According to DD-r2SCANH with spin-orbit coupling, orthorhombic Ga$_2$AlN$_3$ (space group Imm2) has a calculated E$_{gap}$ of 4.4 eV. In the lab, Ga2AlN3 (alloy, P63mc) shows a band gap of 4.09 eV (film, photoluminescence peak).

According to r²SCAN, BaGa(BO3)F2 (space group P63/m) has a calculated E$_{gap}$ of 6.0 eV.

According to r2SCANh, Mg8Hg3ZnS12 (space group P1) has a calculated E$_{gap}$ of 3.0 eV.

According to r2SCAN+rVV10, rhombohedral CaZnTeSe (space group R3m) has a calculated E$_{gap}$ of 1.9 eV.

At the HSE06 level, monoclinic LaAg(CO$_3$)$_2$ (space group C2/c) shows a calculated E$_{gap}$ of 5.0 eV.

According to DD-r2SCANH, trigonal Dy$_2$O$_2$(CN$_2$) (space group P-3m1) (remark: 4f levels left out) has a calculated E$_{gap}$ of 6.2 eV.

At the HSE06 level, NbVO4 (space group Pbcn) shows a calculated E$_{gap}$ of 1.9 eV.

According to HSE06, trigonal Ta$_6$CN$_2$ (space group P-31m) has a calculated E$_{gap}$ of 0.0 eV.

At the HSE06+D3 level, monoclinic Zn$_4$(P$_2$S$_6$)$_3$ (space group C2/m) shows a calculated E$_{gap}$ of 2.8 eV.

At the HSE06 with spin-orbit coupling level, Zn2TeSe (space group P-4m2) shows a calculated E$_{gap}$ of 1.7 eV. Experiment gives ZnSe0.5Te0.5 (alloy, F-43m) a band gap of 2.12 eV.

At the r2SCAN+rVV10 level, monoclinic ZnBeGe$_2$N$_4$ (space group Pc) shows a calculated E$_{gap}$ of 3.0 eV.

According to DD-RSH-CAM with spin-orbit coupling, cubic perovskite potassium tantalate has a calculated E$_{gap}$ of 4.4 eV. In experiments on it, the band gap is 3.65 eV (perovskite, cubic, 77 K, second of two analyses, Faraday effect).

At the HSE06 level, LaTaON2 (space group Fmmm) shows a calculated E$_{gap}$ of 1.6 eV. In experiments on LaTaON2 (C2/m), the band gap is 1.99 eV (powder, diffuse reflectance).

At the DD-r2SCANH with spin-orbit coupling level, tetragonal Cu$_2$MgGeTe$_4$ (space group I-42m) shows a calculated E$_{gap}$ of 0.7 eV.

According to DD-RSH-CAM with spin-orbit coupling, ε-Ag2V4O11 (space group C2/m) has a calculated E$_{gap}$ of 2.6 eV. As measured, Ag2V4O11 (C2/m) has a band gap of 2.0 eV (nanostructure, diffuse reflectance).

According to HSE06, cubic Ca$_6$SnO$_8$ (space group Fm-3m) has a calculated E$_{gap}$ of 4.9 eV.

According to HSE06, rhombohedral scandium oxide (Sc$_2$O$_3$) (space group R-3c) has a calculated E$_{gap}$ of 6.0 eV. In experiments on Sc2O3 (cubic, Ia-3), the band gap is 6.0 eV.

According to DD-r2SCANH with spin-orbit coupling, AgAlSnS4 (space group I-4) has a calculated E$_{gap}$ of 3.2 eV.

According to r2SCAN+rVV10, C15 ScAl$_2$ (space group Fd-3m) has a calculated E$_{gap}$ of 0.0 eV. Measurements on it find a band gap of 0 eV (C15 (Cu2Mg type), a metal, no gap).

At the HSE06 level, cubic silicon dicarbodiimide (Si(CN$_2$)$_2$) (space group Pn-3m) shows a calculated E$_{gap}$ of 5.6 eV.

At the HSE06 level, rhombohedral BiCd$_2$AlO$_6$ (space group R3) shows a calculated E$_{gap}$ of 2.2 eV.

At the HSE06 level, Mg15HgB144N16 (space group R3m) shows a calculated E$_{gap}$ of 2.1 eV.

At the HSE06 level, orthorhombic lithium thiogallate shows a calculated E$_{gap}$ of 4.2 eV. Experimentally, it has an optical gap of 4.02 eV (at 80 K, from a Tauc plot of absorption, on a single crystal).

According to HSE06, monoclinic Na$_2$HfS$_3$ (space group C2/m) has a calculated E$_{gap}$ of 3.0 eV.